Compound	Space group	Case	experiment	Method	Result
rutile IrO2	-	uniaxial strain ε = +1% along [001]	unstrained IrO2 (rutile, P42/mnm): band gap 0 eV (metallic, no gap)	WC	theoretical band gap 0.00 eV
cristobalite-type BAsO4	I-4	biaxial ε_∥ = -3%, (001) plane	unstrained BAsO4 (I-4): volume 11.26 Å³/atom (diffraction)	PBE+D3(BJ)	volume 11.1 Å³/atom
Mg3ZnO4	Cmmm	-	-	SevenNet-l3i5 (machine-learned potential)	elastic Debye temperature 682.5 K
HfCrN	Cmmm	+3.38% shear strain between [100] and [001]	-	DFT (PBE)	density of states within about 0.2 eV of the Fermi level 0.826 states/eV per atom; spin polarisation near the Fermi level 9.72 %; largest spin moment on one atom 0.752 μB; energy relative to the unstrained cell 4.851 meV/atom; shear stress 3.665 GPa